## InAl4N2P3 in I-4m2, No. 119, lattice fixed to that of GaAl4N2P3
rev-vdW-DF2 results
mean density of states in a window of roughly ±0.2 eV centred on EF: 0.093 states/eV per atom

## Zn2HgSe2Te in Cm, No. 8
HSE results
calculated energy gap: 1.18 eV

## 1T-Nb2CS2 in P-3m1, No. 164, external pressure of 0.5 GPa
DFT-LDA results
volume: 15.1 Å^3/atom
experiment: Nb2CS2 (P-3m1) at ambient pressure: volume = 15.82 Å³/atom (diffraction)

## intermetallic CeAu4ZnGa in P4_2/mmc, No. 131
r²SCAN results
mean density of states in a window of roughly ±0.4 eV centred on EF: 0.703 states/eV per atom
spin polarization near the Fermi level: 48.24 %
highest spin magnetic moment among all atomic sites: 0.882 μB

## scandium calcium tantalum oxide (ScCa2TaO6) in Fm-3m, No. 225
MACE-MPA-0 (machine-learned potential) results
heat of formation: -3.24 eV atom⁻¹

## C10H12Cl2CuN4O2 in P-1, No. 2
r²SCAN results
magnetic moment: 0.03 μB per atom

## Mg2Gd3In in Cmmm
BEEF-vdW results
mean density of states in a window of roughly ±0.2 eV centred on EF: 1.013 states/eV per atom
spin polarization near the Fermi level: -27.78 %
highest spin magnetic moment among all atomic sites: 6.898 μB

## IrRuNi4Al6 in I4mm
optB88-vdW results
heat of formation: -0.72 eV atom⁻¹

## intermetallic NbNi2Al5 in I4/mmm, No. 139
revTPSS results
remark: doubtful: it includes the strain energy of another functional's geometry
heat of formation: -0.53 eV atom⁻¹

## intermetallic Fe5PtPdNi in Amm2, No. 38
GAM results
magnetic moment: 1.98 μB per atom

## Hf2SiGe3 in C2, No. 5
PET-OMAD-S (machine-learned potential) results
min. optical phonon freq. at Γ (imag. as negative): 94.92 cm⁻¹

## In2W3O12 in Pbcn
GW (G0W0@r2SCAN) results
calculated energy gap: 7.14 eV

## tantalum niobium sulfide (TaNbS4) in R3m, No. 160
r2SCAN+D3(BJ) results
B0: 53 GPa

## intermetallic ScNi2Ga7 in I4/mmm, No. 139
SevenNet-0 (machine-learned potential) results
min. optical phonon freq. at Γ (imag. as negative): 46.74 cm⁻¹

## yttrium iodide (YI3), isolated sheet, lattice fixed to that of NpI3
HSE results
electron effective mass m*: 0.56 m₀

## Hf4PbC2Se in P-6m2
PET-OMat-S (machine-learned potential) results
min. optical phonon freq. at Γ (imag. as negative): 53.30 cm⁻¹